Calculated properties

Formula & Space group & measured & Functional & Result \\
\hline
rhodium monogermanide & Pnma & volume = 15.01 Å³/atom (diffraction) & r²SCAN-L & cell volume per atom 15.4 Å3/atom \\
o-Fe7C3 & Pnma & - & r²SCAN+D3 & magnetic moment per atom 1.49 μ_B/atom \\
A15 V3Ga & Pm-3n & - & revPBE & magnetic moment per atom 0.25 μ_B/atom \\
Ba2V2Te2O11 & P21/m & - & r²SCAN0 & calculated minimum direct band gap 5.70 eV \\